Calculated properties

- TaMoW2 (space group Fm-3m): PBEsol B_0 284 GPa
- orthorhombic copper germanate: r2SCAN+D3(BJ) (remark: not the ground state; doubtful: two programs disagree under rVV10) cell parameter a 8.249 Å, b lattice parameter 2.937 Å, c lattice constant 4.844 Å, average distance from Ge to its 4 nearest neighbors 1.760 Å; vs lab value: a = 4.796, b = 8.466, c = 2.94 Å (orthorhombic, paramagnetic undimerized, 295 K, Pbmm setting, X-ray and neutron powder diffraction, on the paper's own axes)
- aluminum monotelluride (space group Fm-3m, no. 225): TASK calculated VBM–CBM gap 0.0 eV
- VAu3 (space group P4/nmm): PBEsol V/N 16 Å^3/atom